Within revPBE, hafnium dioxide (P4₂/nmc, tetragonal) is found to have a calculated minimum vertical band gap of 4.866 eV. As measured, HfO2 (monoclinic, P21/c) has a smallest direct gap of 5.61 eV (powder, 300 K, diffuse reflectance).

Sr2TiZrO6 (I4/m) was studied in PBE0, where its calculated minimum vertical band gap equals 4.842 eV.

Within HSEsol, HT-lithium cobaltate is found to have a calculated minimum vertical band gap of 4.196 eV.

Within GW (G₀W₀@PBE), fluorite CdF2 (Fm-3m) (-2.4% biaxial strain in the (001) plane) is found to have a calculated minimum vertical band gap of 6.332 eV. Experiment gives unstrained CdF2 (Fm-3m) a smallest direct gap of 8.7 eV.

Within WC, perovskite lanthanum scandium oxide (ε_biax = +2% in the (001) plane) is found to have a calculated minimum vertical band gap of 3.963 eV. Experiment gives unstrained LaScO3 (Pnma) a band gap of 6.0 eV (onset of optical conductivity).

Li₄InVO₆ (Cm, monoclinic) (ε_biax = +1% in the (001) plane) was studied in GW (G₀W₀@PBE), where its calculated minimum vertical band gap equals 5.197 eV.

Within HSEsol, Ga₂AlP₃ (P3m1, trigonal) (keeping the Ga₂AlAs₃ lattice) is found to have a calculated minimum vertical band gap of 1.654 eV.

chalcopyrite zinc silicon diarsenide (I4̄2d, tetragonal) was studied in MS2, where its calculated minimum vertical band gap equals 1.376 eV. When it is measured, the smallest direct gap is 2.13 eV (chalcopyrite, 298 K).